DFT results

| formula | space group | case | functional | remark | result | measured |
|---|---|---|---|---|---|---|
| 10H-SiC | P3m1 | under uniaxial strain of +2% in the [1-100] direction, other dimensions fixed | DFT-PBE | - | calculated minimum direct energy gap 3.056 eV | unstrained SiC (cubic, F-43m): smallest direct gap = 6.0 eV (300 K) |
| In3Ga2AlN6 | P3m1 | - | PET-OMat-S (machine-learned potential) | - | lowest optical phonon frequency at Γ (imaginary shown as negative) 54.23 1/cm | - |
| LuNi4Sn | F-43m | +0.5% biaxial strain parallel to (001) | DFT-PBEsol | - | density of electronic states g(E) within roughly 0.2 eV on either side of the Fermi level 0.848 states/eV per atom; energy relative to the unstrained structure 0.380 meV per atom; mean in-plane stress (negative in compression) 0.964 GPa | - |
| AlAs | - | - | DFT-PBE | - | average ε_∞ 9.593 | electronic permittivity = 8.16 |
| VCo2Al | Fm-3m | - | MACE-MPA-0 (machine-learned potential) | - | incompressibility 199 GPa | - |
| InGaN2 | P3m1 | shear strain of +3.6% between the [0001] and [1-100] directions | PET-OMat-S+D3(BJ) (machine-learned potential) | - | lowest optical phonon frequency at Γ (imaginary shown as negative) 105.4 1/cm | - |
| Zn4SSe2Te | I-4 | +1.5% uniaxial strain along [100] | DFT-PBE | - | energy relative to the unstrained structure 0.750 meV per atom; uniaxial stress σ (positive in tension) 0.722 GPa | - |
| Ga3AlO6 | Cm | under uniaxial strain of +3.6% in the [100] direction, other dimensions fixed | HSE06@PBE | - | calculated minimum direct energy gap 4.215 eV | Al0.5Ga1.5O3 (alloy, monoclinic beta, C2/m): band gap = 5.15 eV (film, XPS energy loss onset) |
| CdZnSi4O10 | Amm2 | - | MACE-MPA-0 (machine-learned potential) | without LO-TO splitting | highest phonon wavenumber at q = 0 (without LO–TO splitting) 910 1/cm | - |
| Pb2HfZrO6 | Fm-3m | constrained to the Pb2HfTiO6 lattice | DFT (r2SCAN) | - | effective mass of electrons 0.27 m₀ | - |
| Ba2FeTaO6 | P4/mmm | - | revPBE | - | calculated E_gap 0.00 eV | - |
| CaZrO3 | Cm | -2.4% biaxial strain parallel to (010) | MACE-MPA-0 (machine-learned potential) | - | energy relative to the unstrained structure 9.325 meV per atom; mean in-plane stress (negative in compression) -5.058 GPa | - |
| TaW4Mo3 | Cmmm | under uniaxial strain of +2% in the [010] direction, other dimensions fixed | DFT (r2SCAN) | - | average distance from each atom to its closest neighbor 2.737 angstrom; shortest Mo–neighbor distance in the first coordination shell 2.723 angstrom; distance from molybdenum to the furthest atom in its first coordination sphere 2.798 angstrom | - |
| K2RbBiCl6 | Fm-3m | P = 3 GPa | optB88-vdW | - | calculated minimum direct energy gap 3.919 eV | - |
| FeCoGe2 | P21 | on the lattice of FeCoSi2 | DFT-PBEsol | - | net magnetization 0.25 μB/atom | - |
| ZrO2 | C2/m | - | DFT-PBEsol | - | V/N 14.7 Å³/atom | ZrO2 (P21/c): volume = 11.74 Å³/atom (diffraction) |
| Au7Zn | P2/m | - | TPSS | doubtful: it includes the strain energy of another functional's geometry | formation energy from the elements -0.05 eV per atom | - |
| MgCdSn2O6 | R3 | - | PBEsol+D3 | - | calculated minimum direct energy gap 1.752 eV | - |
| MgPtMnO4 | Imma | AFM stacking of FM (110) layers | DFT-PBEsol | - | net magnetization 0.00 μB/atom | - |
| CdHgSe2 | P-4m2 | +0.5% biaxial strain parallel to (001) | DFT-PBEsol | - | out-of-plane strain normal to (001) -0.798 % | - |
| elpasolite Cs2NaLuCl6 | Fm-3m | - | HSE06@PBE | - | calculated minimum direct energy gap 6.913 eV | - |
| Si2CGe | I-42d | - | DFT-PBEsol | - | calculated E_gap 0.38 eV | - |
| SnSiO4 | P2 | +1.6% biaxial strain parallel to (100) | PBE+D3(BJ) | - | V/N 14.1 Å³/atom | - |
| SnCd2ZnO4 | P3m1 | - | MACE-MPA-0 (machine-learned potential) | - | lowest optical phonon frequency at Γ (imaginary shown as negative) 10.26 1/cm | - |
| delta-AuSn | P63/mmc | -1% uniaxial strain along [1-100] | PW91 | - | density of electronic states g(E) within roughly 0.2 eV on either side of the Fermi level 0.338 states/eV per atom; mean magnitude of the group velocity on the Fermi surface 11.20 10⁵ m/s | - |
| Mg2PBr | P3m1 | - | PBE+D3+SOC | - | V/N 23.2 Å³/atom | - |
| MgCr4Te8 | R-3m | - | DFT-PBE | - | formation energy from the elements -0.25 eV per atom | - |
| MnNbO4 | Cmmm | - | DFT-PBE | not the ground state | formation energy from the elements -2.23 eV per atom | - |
| NiInSn | F-43m | - | DFT-PBEsol | - | incompressibility 94 GPa | - |
| HfWO5 | Pmn21 | - | DFT (r2SCAN) | - | effective mass of electrons 0.77 m₀ | - |
| InGaS2 | P4/mmm | - | PET-OMAD-S (machine-learned potential) | - | elastic constant C44 20.69 GPa; isotropic Poisson ratio (VRH) 0.350; polycrystalline P-wave velocity 4.307 km s⁻¹; v_t (polycrystal) 2.067 km s⁻¹; θ_D from elastic constants 255.2 K | - |
| CaMgCl4 | C2/m | - | PET-OMAD-S+D3(BJ) (machine-learned potential) | - | incompressibility 23 GPa | - |